First-principles data

vdW-DF2 gives C26H10N4S4 (P-1) (remark: doubtful: it includes the strain energy of another functional's geometry) an E_form of -0.01 eV/atom.
HSE06+D3(BJ) predicts that C6H9N3S2 (P21) (under biaxial strain of +1.5% in the (001) plane) (remark: doubtful: the cell isn't fully relaxed) has a V/N of 12.1 Å³/atom.
r2SCAN gives magnesium nitride chloride (R-3m) a lowest q = 0 optical phonon frequency ν_opt (minus sign if imaginary) of 93.01 1/cm.
HSEsol predicts that C2H4N4 (P21/c) (under an applied pressure of 1.5 GPa) has an electron effective mass of 1.49 m0.
r2SCAN+rVV10 gives MoReTe4 (P-6m2) (at 2 GPa) a volume change of -4.960 %.
rMS-RPBEl gives CoPd (Pmma) (+3% biaxial strain in the (001) plane) a DOS within ~0.2 eV of EF of 0.788 states/eV per atom, an average Fermi velocity of 3.357 10⁵ m/s, a near-EF spin polarization of -64.34 % and a maximum site-projected spin moment of 2.100 μB. As measured, unstrained CoPd (alloy, Fm-3m) has an ordered moment of 2 μB (for Co, neutron diffuse scattering).
LAK predicts that GaB2N2P (P3m1) has a calculated lowest direct bandgap of 0.881 eV.
LDA predicts that tetragonal lead monoxide (uniaxial [100] strain of +2%) has an electron effective mass of 0.29 m0.
PBEsol gives Hf4Ag3AuCu16 (P-43m) (under an applied pressure of 1.5 GPa) a V/N of 13.3 Å³/atom.
PBEsol gives TiMn2Ga (P4/mmm) (remark: doubtful) a total magnetic moment per atom of 0.73 Bohr magnetons per atom.
MACE-MPA-0 (machine-learned potential) predicts that CoPd4Ni2Au (P4mm) (remark: without LO-TO splitting) has a highest phonon wavenumber at q = 0 (without LO–TO splitting) of 222 1/cm.
r2SCAN predicts that Sc2SSe2 (Immm) has a V/N of 23.3 Å³/atom.